DFT results

Compound & Symmetry & Case & Theory & Remark & Result & measured \\
\hline
(331)-oriented half-Heusler titanium nickel tin surface & - & treated as non-magnetic & r²SCAN & may be polar & surface formation energy 2.09 J/m^2 & - \\
Li5Cd4Al2VS12 & P2 & - & r²SCAN & - & E_f -1.15 eV atom⁻¹ & - \\
Pd2FeGe3 & No. 62 & - & PBEsol & - & net magnetization 0.00 μ_B/atom & - \\
Mn2PrSrO5F & No. 4 & - & r²SCAN & - & volume 12.1 Å^3/atom & - \\
FeMn2S3 & No. 139 & - & r²SCAN & - & E_f -0.84 eV atom⁻¹ & - \\
Y2O2Se (yttrium oxyselenide) & No. 139 & (103) surface plane & r2SCAN+rVV10 & - & surface formation energy 1.04 J/m^2 & - \\
Mn5AgAs2 & Amm2 & - & r2SCAN+rVV10 & - & crystallographic density D_x 6.89 g cm⁻³; formation energy with respect to competing phases 78 meV atom⁻¹; cohesive energy E_c 3.54 eV atom⁻¹; DOS at the Fermi level 0.35 per eV per atom & - \\
Co5Mn2Ca & No. 164 & - & r²SCAN & - & volume 15.6 Å^3/atom & - \\
Gd3Ni2Pb & P-3m1 & - & r²SCAN & the magnetic order is undecided & largest site-resolved magnetic moment 7.12 μ_B; saturation magnetic polarisation J_s 1.76 T; magnitude of the spin polarization at the Fermi level 11 %; lowest energy among non-FM spin configurations, referenced to FM 2 meV per magnetic atom & - \\
Ta7OsNi12Te12 & No. 10 & - & r2SCAN+rVV10 & - & formation energy with respect to competing phases 44 meV atom⁻¹; cohesive energy E_c 5.23 eV atom⁻¹; DOS at the Fermi level 0.51 per eV per atom & - \\
In2PtGeS5 & No. 123 & - & r2SCAN+rVV10 & - & net magnetization 0.00 μ_B/atom & - \\
α-PbO2-type magnesium fluoride & - & treated as non-magnetic & r2SCAN+rVV10 & - & calculated band gap 8.26 eV & MgF2 (P42/mnm): band gap 12.0 eV \\
Mo3SnSiN5 & No. 147 & - & r2SCAN+rVV10 & - & volume 13.1 Å^3/atom & - \\
Pd13Co2Zr5 & No. 83 & - & r²SCAN & - & E_f -0.70 eV atom⁻¹ & - \\
Zn3Co2Sb4 & No. 15 & - & r2SCAN+rVV10 & - & volume 18.8 Å^3/atom & - \\
antiperovskite MgCo3C & Pm-3m & double counting: fixed, bands: pbesol, kelvin: 600 & PBEsol+DMFT at 600 K with a fixed double counting & - & proportion of states on the magnetic ions at the poorer edge of the DMFT band gap, defined as 0 if the gap is absent or set by a broad band 0.00 % & - \\
Al3O5H & No. 15 & - & the RPA on the volume (on r2SCAN's orbitals) & - & volume in the random-phase approximation 7.87 Å^3/atom & - \\
V5MnN3 & No. 8 & - & r²SCAN & - & largest site-resolved magnetic moment 2.68 μ_B; saturation magnetic polarisation J_s 0.00 T; magnitude of the spin polarization at the Fermi level 0.00 %; lowest energy among non-FM spin configurations, referenced to FM -28 meV per magnetic atom & - \\
TaMnO4 & No. 109 & - & r2SCAN+U & - & altermagnetic (AM) stabilisation energy ΔE = min(E_non-AM) − min(E_AM) -61.4 meV per magnetic atom & - \\
LiCl (lithium chloride) & No. 194 & - & r²SCAN & - & volume 16.7 Å^3/atom & LiCl (Fm-3m): volume 17.00 Å³/atom (diffraction) \\
Y2O3 (yttria) & No. 185 & - & r²SCAN & - & crystallographic density D_x 5.01 g cm⁻³; cohesive energy E_c 7.12 eV atom⁻¹ & Y2O3 (Ia-3): cohesive energy 7.257 eV per atom (heats of formation); Y2O3 (cubic, Ia-3): density 5 g/cm³ \\
triclinic sodium copper trifluoride & - & - & r²SCAN & - & crystallographic density D_x 4.11 g cm⁻³; formation energy with respect to competing phases -8 meV atom⁻¹; cohesive energy E_c 3.83 eV atom⁻¹ & - \\
Ti4CuN3 & No. 194 & - & r²SCAN & - & E_f -1.47 eV atom⁻¹ & - \\
Co5Mo6Si7 & No. 63 & - & r²SCAN & - & crystallographic density D_x 8.13 g cm⁻³; formation energy with respect to competing phases 29 meV atom⁻¹; cohesive energy E_c 5.41 eV atom⁻¹; DOS at the Fermi level 0.45 per eV per atom & - \\